{"compound": "Pd2 Si2 U1", "space_group": "#139", "method": "DFT-r2SCAN", "calculated band gap [eV]": 0.00, "observed": "band gap = 0 eV (ThCr2Si2 type, a metal, no gap)"}
{"compound": "Tl2AgCuTe2", "space_group": "Pmc21", "method": "r2SCAN+rVV10", "calculated band gap [eV]": 0.55}
{"compound": "Br3 Cs1 Cu2", "space_group": "#63", "method": "HSEsol", "calculated band gap [eV]": 3.07, "observed": "optical gap = 3.89 eV (powder, photoluminescence excitation peak at room temperature)"}
{"compound": "β-thorium chloride", "method": "DFT-r2SCAN", "calculated band gap [eV]": 4.19}
{"compound": "Cs2 O11 P4", "space_group": "#5", "method": "an optimally tuned hybrid with spin-orbit coupling", "calculated band gap [eV]": 9.37}
{"compound": "In1 Na1 S2", "space_group": "#166", "system": "start: r²SCAN", "method": "GW (G₀W₀@r2SCAN)", "calculated band gap [eV]": 3.29, "observed": "band gap = 2.3 eV"}
{"compound": "Au1 Cs3 O2", "space_group": "#72", "method": "DFT-HSE06", "calculated band gap [eV]": 2.70}
{"compound": "Al1 La1 O5 Si1", "space_group": "#144", "method": "DD-r2SCANH with spin-orbit coupling", "calculated band gap [eV]": 8.28}